{"formula": "CsSr₂Br₅", "sg": "Immm, orthorhombic", "xc": "r2SCAN + SOC", "Eg (r2SCAN+SOC) [eV]": 4.52}
{"formula": "C₁₆H₂₈N₁₀O₁₀Zn", "sg": "P1̄, triclinic", "xc": "r2SCAN + SOC", "Eg (r2SCAN+SOC) [eV]": 4.08}
{"formula": "C₇H₁₀B₂O₅", "sg": "P1̄, triclinic", "xc": "r2SCAN + SOC", "Eg (r2SCAN+SOC) [eV]": 3.86}
{"formula": "SrCu₂GeSe₄", "sg": "I222, orthorhombic", "xc": "r2SCAN + SOC", "Eg (r2SCAN+SOC) [eV]": 0.10}
{"formula": "Sc₂Te₅O₁₃", "sg": "P1̄, triclinic", "xc": "r2SCAN + SOC", "Eg (r2SCAN+SOC) [eV]": 3.24}
{"formula": "SrGeTeO₆", "sg": "P3̄1c, trigonal", "xc": "r2SCAN + SOC", "Eg (r2SCAN+SOC) [eV]": 4.01}
{"formula": "KCu₂Sc₃Se₆", "sg": "C2/m, monoclinic", "xc": "r2SCAN + SOC", "Eg (r2SCAN+SOC) [eV]": 0.86}
{"formula": "RbPbInCl4", "sg": "I4mm", "xc": "r2SCAN + SOC", "Eg (r2SCAN+SOC) [eV]": 2.09}
{"formula": "K₂BeO₂", "sg": "P2₁/c, monoclinic", "xc": "r2SCAN + SOC", "Eg (r2SCAN+SOC) [eV]": 3.72}
{"formula": "La₂WO₆", "sg": "Pbca, orthorhombic", "xc": "r2SCAN + SOC", "Eg (r2SCAN+SOC) [eV]": 3.35}
{"formula": "Li2CaPbCl6", "sg": "R3", "xc": "r2SCAN + SOC", "Eg (r2SCAN+SOC) [eV]": 3.90}
{"formula": "gamma-SeO2", "sg": "Pmc21", "xc": "r2SCAN + SOC", "Eg (r2SCAN+SOC) [eV]": 4.08}
{"formula": "scheelite-type YAsO₄", "xc": "r2SCAN + SOC", "Eg (r2SCAN+SOC) [eV]": 4.91}
{"formula": "C₂₅H₂₈N₂O₁₂S₂", "sg": "P1, triclinic", "xc": "r2SCAN + SOC", "Eg (r2SCAN+SOC) [eV]": 2.71}
{"formula": "Na₂CeTeO₆", "sg": "R3̄, rhombohedral", "xc": "r2SCAN + SOC", "Eg (r2SCAN+SOC) [eV]": 2.18}
{"formula": "NaCa2AsO", "sg": "P4/mmm", "xc": "r2SCAN + SOC", "Eg (r2SCAN+SOC) [eV]": 1.26}
{"formula": "TlYMo₂O₈", "sg": "P3̄m1, trigonal", "xc": "r2SCAN + SOC", "Eg (r2SCAN+SOC) [eV]": 4.18}
{"formula": "Sr2Zn(OH)6", "sg": "P21/c", "xc": "r2SCAN + SOC", "Eg (r2SCAN+SOC) [eV]": 4.18}
{"formula": "Sn₆GeF₁₆", "sg": "C2/c, monoclinic", "xc": "r2SCAN + SOC", "Eg (r2SCAN+SOC) [eV]": 4.03}
{"formula": "Na₃VS₄", "sg": "P4̄2₁c, tetragonal", "xc": "r2SCAN + SOC", "Eg (r2SCAN+SOC) [eV]": 1.74, "observed": "optical gap = 2.1 eV (roughly, at an unstated temperature, by diffuse reflectance, on a powder)"}
{"formula": "K₂Mo₂O₅(SeO₃)₂", "sg": "Pnma, orthorhombic", "xc": "r2SCAN + SOC", "Eg (r2SCAN+SOC) [eV]": 3.05}
{"formula": "CaAg₄F₆", "sg": "P1, triclinic", "xc": "r2SCAN + SOC", "Eg (r2SCAN+SOC) [eV]": 1.04}
{"formula": "C₂₆H₁₆N₆", "sg": "P1̄, triclinic", "xc": "r2SCAN + SOC", "Eg (r2SCAN+SOC) [eV]": 2.09}
{"formula": "NaMg₂In₂Cl₇", "sg": "C2/m, monoclinic", "xc": "r2SCAN + SOC", "Eg (r2SCAN+SOC) [eV]": 3.64}